DFT results

Task: estimate the r²SCAN result for Tl$_2$SiF$_6$ (No. 225).
Answer: formation energy from the elements -2.87 eV/atom

Q: What does r2SCAN+U give for Sr$_2$CoTi$_2$O$_7$ (No. 15)?
A: The mean atomic volume is 13.4 Å3/atom.

Q: What does r2SCAN+U+rVV10 give for CoNbCl6 (P1)?
A: The calculated minimum direct band gap is 0.48 eV.

Task: estimate the r2SCAN+rVV10 result for CsBiGeS$_4$ (No. 4).
Answer: mean atomic volume 28.3 Å3/atom
Experiment gives CsBiGeS4 (P21/c) a volume of 28.72 Å³/atom (153 K, diffraction).

Task: estimate the DD-r2SCANH with spin-orbit coupling result for Hg$_3$S$_2$Cl$_2$ (No. 22).
Answer: excess of the smallest direct bandgap over the fundamental bandgap at the DD-r2SCANH level 0.16 eV

Q: What does r2SCAN+D4 give for (PH$_3$S)(PH$_3$Se) (No. 1)?
A: The magnetic moment is 0.00 μB per atom.

Task: estimate the r2SCAN+rVV10 result for EuCl$_2$·2H$_2$O (No. 12).
Answer: mass density 2.99 g/cm^3, decomposition energy (negative if stable) 62 meV per atom and E$_{coh}$ 3.85 eV/atom

Q: What does r²SCAN give for MgOsO$_4$ (No. 65)?
A: The mass density is 7.12 g/cm^3 and the E$_{coh}$ is 5.26 eV/atom.